Compound & Symmetry & Theory & ΔH_f [eV per atom] & measured \\
\hline
ScCd2SbO6 & #14 & r²SCAN & -2.09 & - \\
Ce2In3Ge3 & P1 & r²SCAN & -0.44 & - \\
ordered CuTe0.25S0.75 & #31 & r2SCAN+rVV10 & -0.21 & - \\
Fe5B2 (iron boride) & #15 & r²SCAN & -0.15 & - \\
ordered Y2Te0.5S2.5 & #12 & r²SCAN & -2.17 & - \\
V-Mo compound VMo3 & #225 & r²SCAN & -0.10 & - \\
CsYCdSe3 & Cmcm & r2SCAN+rVV10 & -1.61 & - \\
Sr2Sc2Sn2O & I4/mmm & r²SCAN & -1.53 & - \\
germanium disulfide (GeS2) & #137 & r2SCAN+rVV10 & -0.37 & GeS2 (P21/c): formation enthalpy -125 kJ/mol (at 298 K, by fluorine bomb calorimetry) \\
Au2O7Se2 & #32 & rev-vdW-DF2 & -0.49 & - \\
Ba3In4O9 & R32 & r2SCAN0 & -2.24 & - \\
InWO4 & C2/m & r²SCAN & -2.05 & - \\
Li2ThCl6 (lithium thorium chloride) & #162 & r²SCAN & -2.29 & - \\
SmMn2O5 & Pbam & r²SCAN & -2.71 & - \\
Sr-Au-Sn compound Sr3Au4Sn4 & #71 & r²SCAN & -0.66 & - \\
6H-perovskite Ru2TmBa3O9 & - & r²SCAN & -2.55 & - \\